According to DFT-r2SCAN, Mn24Co8Si32C (R3) (no spin) has an atomic volume of 10.9 Å3/atom.
According to DFT-r2SCAN, Sc3Ni7Si4 (C2/m) has a formation energy of -0.74 eV/atom.
According to DFT-r2SCAN, Li3Ni4Ge2 (P-3m1) has an incompressibility of 110 GPa.
According to r2SCAN+rVV10, Ti2AsPo2 (R-3m) has a net magnetic moment μ of 0.00 μB/atom.
At the DFT-r2SCAN level, a F interstitial defect in Al3O3N (R-3m) (remark: in a cell of 14 atoms) shows an Eb of one added F atom of -0.66 eV and a relaxation volume of one F interstitial of 10.5 Å^3.
According to DFT-r2SCAN, Gd2BiO2(101) surface (I4/mmm) has a r2SCAN E_ads(H2, molecular) of -0.11 eV.
At the r2SCAN+rVV10 level, Zr6ON2 (P-31m) shows a net magnetic moment μ of 0.00 μB/atom.
According to DFT-r2SCAN, Sc4HfCo5 (P4/mmm) has an atomic volume of 15.6 Å3/atom.
At the DFT-HSE06 level, silver niobate (AgNbO3) (Cmcm) shows an electron Fermi-surface complexity factor calculated with the HSE06 hybrid functional of 2.8, a me* (HSE06, lightest direction) of 0.32 mₑ, a HSE06 electron effective mass along the heaviest direction of 1.91 mₑ, a minimum same-k energy spacing from the lowest conduction band to the next near the conduction band minimum in HSE06 of 0.01 eV, an assured electron complexity factor (HSE06) of 2.7 and an assured electron density-of-states effective mass (HSE06) of 0.86 mₑ.
At the DFT-r2SCAN level, Hf4NiGa(100) surface (P4/mcc) shows a WF of 4.22 eV.
According to DFT-HSE06, Nd2Hf2O7 (Fd-3m) (remark: 4f levels left out) has a calculated direct band gap of 5.50 eV and a calculated band gap including spin-orbit coupling of 5.41 eV. As measured, it has a band gap of 5.0 eV (single crystal, ultraviolet absorption).
According to r2SCAN+rVV10, SiP (P63/mmc) has a net magnetic moment μ of 0.00 μB/atom.
According to DFT-r2SCAN, Ba4O3 (R-3m) has a formation energy of -2.32 eV/atom.
At the r2SCANh level, Bi17In6GaO36 (P1) shows a calculated direct band gap of 3.37 eV, a calculated band gap including spin-orbit coupling of 3.08 eV, a crystallographic density Dx of 8.35 g cm⁻³ and an energy above the convex hull of competing phases of 76 meV per atom.
At the r2SCAN+rVV10 level, Li3Mg (Pmm2) shows a shear modulus of 8 GPa and an E of 21 GPa.
According to r2SCAN+rVV10, Sc5Te (P4/mmm) (remark: the magnetic order is undecided) has a net magnetic moment μ of 0.05 μB/atom.
At the DFT-r2SCAN level, Sr2CaP2 (Cmc2_1) shows a r2SCAN high-frequency relative permittivity of 6.35.
At the RPBE level, Ni5B2(201) surface (C2/c) (no spin) shows a WF of 4.80 eV.
According to r2SCAN+rVV10, Ag2HfTe3 (C2/m) has an atomic volume of 27.5 Å3/atom.
According to DFT-r2SCAN, interstitial Ca in HfZr2N4 (Cmcm) (remark: may include the filling of a band, with the framework broken) has an Eb of one added Ca atom of -3.49 eV.
According to DFT-r2SCAN, Co3Ni(0001) surface (P6_3/mmc) (remark: on (0001), O next to Co, H to Co and Ni) has a r2SCAN E_act for H2O_ads dissociation of 0.82 eV, a r2SCAN H2O(g) dissociative chemisorption barrier of 0.48 eV, a r2SCAN energy of H2O fragments coadsorbed on neighboring sites of -0.93 eV and an ETS(H2O dissociation, r²SCAN) of 0.483 eV.
According to the study of a defect in DD-RSH-CAM (on r2SCAN+rVV10's structures), interstitial Au in As4S5 (P21/m) has a donor level below the CBM (DD-RSH-CAM) of 0.58 eV, a defect acceptor ionization energy EA − EV from DD-RSH-CAM of 2.38 eV and a depth of the deepest CTL from the closest band edge (DD-RSH-CAM functional) of 0.58 eV.
According to DFT-r2SCAN, Y5Ga2Sb2 (Cmce) has an atomic volume of 26.8 Å3/atom.
At the DFT-r2SCAN level, Fe5Si(01-12) surface (P-3m1) shows a r2SCAN-calculated fluorine adsorption energy ΔE_F of -1.232 eV.